Within PET-OMAD-S+D3(BJ) (machine-learned potential), BiAsS3 (space group Pmn21) (remark: doubtful: the cell and its end members may not have kept one structure) is found to have an energy of mixing from As2S3 and Bi2S3 in the Pnma structure of 47.05 meV/atom.

Cd4Al (space group Immm) was studied in SevenNet-l3i5 (machine-learned potential) (remark: doubtful: it relaxed to a cell whose proportions differ from the given one's by over 8%), where its volume equals 22 Å³/atom.

TiPt5 (space group Cmmm) was studied in PBEsol+SOC, where its density of states within about 0.2 eV of the Fermi level equals 0.789 states/eV per atom.

Within PBEsol, MgIn2GeN4 (space group I-42m) (-1.5% biaxial strain in the (100) plane) (remark: without LO-TO splitting) is found to have a highest zone-center phonon frequency of 688 cm-1.

BaBi2O4 (space group C2/m) (at 1.5 GPa) was studied in r2SCAN+D3(BJ), where its longest distance from Bi to its first shell of neighbours equals 2.310 Å and its change in volume equals -5.162 %.

AlGaNP (space group P1) (+1.5% uniaxial strain along [100]) was studied in r2SCAN, where its longest distance from P to its first shell of neighbours equals 2.358 Å and its mean transverse strain equals -0.348 %.

Within LDA, Cd2Sn2AsP3 (space group C2) is found to have a shear modulus (Hill average) of 31.86 GPa, a Young's modulus (Hill average) of 82.28 GPa, a Poisson's ratio (Hill average) of 0.291, a longitudinal speed of sound in a polycrystal of 4.549 km/s and a transverse speed of sound in a polycrystal of 2.469 km/s.

Within HSE06, PdRh2 (space group Immm) (remark: doubtful: it includes the strain energy of another functional's geometry) is found to have a formation energy of 0.1 eV/atom.

Be2ZnCdSe4 (space group Pm) was studied in r2SCAN+D3(BJ)-ATM, where its lowest optical phonon at the zone centre (negative if imaginary) equals 49.94 cm⁻¹, its mean electronic relative permittivity equals 6.080 and its long-wavelength refractive index (mean over directions) equals 2.466.

Experiment gives unstrained Si (Ia-3) a volume of 18.26 Å³/atom (diffraction). Si (space group Ia-3) (-1% biaxial strain in the (111) plane) was studied in GFN1-xTB (tight binding), where its volume equals 20 Å³/atom.

Zr4MoAl3 (space group I4/mmm) was studied in PBEsol+DMFT, where its largest lasting moment of a d shell in the paramagnet equals 0.061 μB, its largest instantaneous moment of a d shell equals 1.660 μB and its mass enhancement of the quasiparticles equals 1.010.

ordered Al0.25In0.75P (space group P-43m) (-2% uniaxial strain along [111]) was studied in PBEsol, where its volume equals 24 Å³/atom.

NbSiC2 (space group P63mc) was studied in PBEsol, where its phonon-limited resistivity at 300 K equals 43 μΩ cm.

Within r2SCAN, In6GaAlSb8 (space group R3m) is found to have a density of 5.423 g/cm³, a mean distance to the nearest neighbour of 2.770 Å, a lattice constant a of 4.566 Å, a lattice constant c of 89.53 Å and a mean distance from the Sb site to its 4 nearest neighbours of 2.797 Å.

Ba2SrAu (space group P4/mmm) was studied in r2SCAN, where its lattice constant a equals 4.092 Å, its lattice constant c equals 10.86 Å, its density equals 5.107 g/cm³ and its mean distance to the nearest neighbour equals 3.605 Å.

SrCa2As2 (space group P-3m1) (on the lattice of SrCa2P2) was studied in HSE06, where its calculated smallest direct gap equals 2.639 eV.

Cs2Sr2PBi (space group P4mm) (+1.5% biaxial strain in the (100) plane) was studied in HSE06, where its calculated band gap equals 1.4 eV.

Within PBEsol, SrCaZnGa (space group F-43m) is found to have a density of 4.228 g/cm³, a mean distance to the nearest neighbour of 3.224 Å, a lattice constant a of 7.446 Å and a mean distance from the Zn site to its 8 nearest neighbours of 3.224 Å.

In the lab, unstrained Sb2S3 (Pnma) shows a smallest direct gap of 1.72 eV (single crystal, optical absorption). Sb2S3 (antimony sulfide) (space group P21/m) (on the lattice of Sb2Se3) was studied in r2SCAN, where its calculated smallest direct gap equals 1.006 eV.

Ba3Pb2SnS6 (space group C2) was studied in r2SCAN, where its formation energy equals -1.5 eV/atom.

Within mBEEF, SnFCl (space group P4/nmm) is found to have a calculated smallest direct gap of 3.567 eV.

As measured, unstrained MnAl (τ, P4/mmm) has an ordered moment of 1.94 μB (for Mn). Within r2SCAN+SOC, L10 manganese aluminum (+1% uniaxial strain along [100], other dimensions held) is found to have a density of states within about 0.2 eV of the Fermi level of 0.525 states/eV per atom, a largest spin moment on one atom of 2.861 μB and a largest orbital moment on one atom, in size of 0.013 μB.

Mo4C3 (space group Cmmm) was studied in PET-MAD-S 1.6 (machine-learned potential), where its volume equals 11 Å³/atom.

Ca2SnF8 (space group C2/m) (on the lattice of Sr2SnF8) was studied in MS2, where its calculated band gap equals 5.0 eV.

VRhCo4 (space group F-43m) was studied in r2SCAN (remark: doubtful; without LO-TO splitting), where its highest zone-center phonon frequency equals 418 cm-1.

As measured, MgGeN2 (Pna21) has a band gap of 4.28 eV (film, optical transmittance). MgGeN2 (magnesium germanium nitride) (space group R3m) (+0.5% uniaxial strain along [0001]) was studied in r2SCAN50, where its calculated smallest direct gap equals 4.669 eV, its energy relative to the unstrained cell equals 0.284 meV/atom and its uniaxial stress, positive in tension equals 1.697 GPa.

Within PBEsol, MoVP (space group P-62m) is found to have a density of 7.615 g/cm³, a mean distance to the nearest neighbour of 2.422 Å, a lattice constant a of 6.497 Å, a lattice constant c of 3.183 Å and a mean distance from the Mo site to its 11 nearest neighbours of 2.668 Å.

Within MACE-MPA-0 (machine-learned potential), MgScCu (space group Cmcm) is found to have a lowest optical phonon at the zone centre (negative if imaginary) of 46.23 cm⁻¹.

Within HSE06, ZrRuCuZn (space group Pmmm) is found to have a calculated band gap of 0.0 eV.

Within PBEsol, Sr2Ru4Ge2AsP (space group Amm2) (+2% biaxial strain in the (100) plane, other dimensions held) is found to have an energy relative to the unstrained cell of 9.698 meV/atom and a mean in-plane stress, positive in tension of 4.030 GPa.

CsCl-type cobalt monosilicide (space group Pm-3m) was studied in MS-B86bl (remark: doubtful: it includes the strain energy of another functional's geometry), where its energy relative to the P213 structure equals 142.4 meV/atom.

Ca2SnS3 (space group Immm) was studied in HSE06 (remark: doubtful: the cell's symmetry or starting geometry may have kept it from a lower structure), where its hole mass (harmonic mean over directions) equals 0.291 m_e.